First-principles data

Q: What does r2SCAN give for α-ZrSi (Pnma)?
A: The lattice constant a is 7.007 Å, the lattice constant b is 3.794 Å, the lattice constant c is 5.314 Å, the density is 5.609 g/cm³, the mean distance to the nearest neighbour is 2.601 Å and the shortest distance between two atoms is 2.463 Å.
In experiments on it, a = 6.968, b = 3.778, c = 5.291 Å (diffraction, on the paper's own axes) and the density is 5.56 g/cm³ (B27 orthorhombic).

Task: estimate the PBEsol result for the (100) surface of IrO2 (P42/mnm) (11.2 Å film).
Answer: work function 6.08 eV